Calculated properties

Task: estimate the AM05 result for trigonal Ru4RhNi [P3m1] (7.5 GPa).
Answer: density of states N(E) averaged over approximately E_F ± 0.2 eV 1.004 states/eV per atom

Q: What does GGA-PBEsol give for tetragonal CaZrPb2O6 [P4mm]?
A: The lowest zone-center optical phonon frequency (negative if imaginary) is -89.70 cm^-1.

Task: estimate the HSE result for tetragonal Ca3SnO5 [I4/mcm].
Answer: calculated band gap 2.58 eV

Task: estimate the vdW-DF result for BaLiZnAl [R3m] (on the lattice of BaCuZnAl).
Answer: density of states N(E) averaged over approximately E_F ± 0.2 eV 0.540 states/eV per atom and mean carrier speed at the Fermi energy 4.276 10⁵ m/s

Q: What does SOGGA give for Ca3Ni8Ga [R3m] (at 5 GPa)?
A: The cell volume per atom is 13.3 A^3/atom.

Q: What does r2SCAN+D3(BJ) give for tetragonal TaNTe [P4/nmm]?
A: The calculated band gap is 0.00 eV.

Q: What does r²SCAN give for tetragonal Fe3Co3Ni [I4mm]?
A: The cell volume per atom is 11.2 A^3/atom.

Task: estimate the LDA+U result for orthorhombic MnSO4 [Cmcm] (+3% shear deformation between [010] and [100]).
Answer: highest spin magnetic moment among all atomic sites 4.645 μ_B
In experiments on unstrained MnSO4 (Cmcm), the ordered moment is 4.8 μB (for Mn, 4.2 K, neutron powder diffraction).

Q: What does r2SCAN+D3(BJ) give for C8H18N2Te4 [C2/m]?
A: The hole effective mass m_h* harmonically averaged over directions is 1.101 m_e.

Task: estimate the r2SCAN+SOC result for tetragonal ZrPd5Ga [P4/mmm] (+1% uniaxial strain parallel to [001]).
Answer: cell volume per atom 16.1 A^3/atom

Q: What does EAM (force field) give for orthorhombic CoPd5 [Cmmm] (remark: without LO-TO splitting)?
A: The top zone-centre optical mode is 227 cm^-1.

Task: estimate the HSE result for tetragonal MgTaAu6 [P4/mmm] (biaxially strained by +2.4% in the (100) plane, cell otherwise fixed).
Answer: calculated band gap 0.00 eV

Task: estimate the GGA-PBEsol result for hexagonal RbYbS2 [P63/mmc].
Answer: lowest zone-center optical phonon frequency (negative if imaginary) 38.28 cm^-1, orientationally averaged electronic relative permittivity ε_r,∞ 5.056, static refractive index n(0) averaged over directions 2.249 and optical birefringence (extraordinary minus ordinary) -0.222

Q: What does r²SCAN give for In2Al6As6BiSb [Cm] (+1.5% shear strain between [100] and [010])?
A: The E_strained − E_unstrained is 0.529 meV/atom and the shear stress σ_s is 0.432 GPa.

Task: estimate the DFT-LDA result for tetragonal CoPd2Zn [P4mm] ((001) in-plane biaxial strain of -0.75%).
Answer: density of states N(E) averaged over approximately E_F ± 0.2 eV 0.851 states/eV per atom, mean carrier speed at the Fermi energy 3.085 10⁵ m/s, spin polarization near the Fermi level -56.86 %, highest spin magnetic moment among all atomic sites 1.498 μ_B, magnetocrystalline anisotropy energy E_MCA (positive favors an easy axis) 0.081 meV/atom and K_u 1.022 MJ/m³

Q: What does rev-vdW-DF2 give for orthorhombic RuCoNiCu2Al5 [Amm2]?
A: The density of states N(E) averaged over approximately E_F ± 0.2 eV is 0.323 states/eV per atom and the highest spin magnetic moment among all atomic sites is 0.107 μ_B.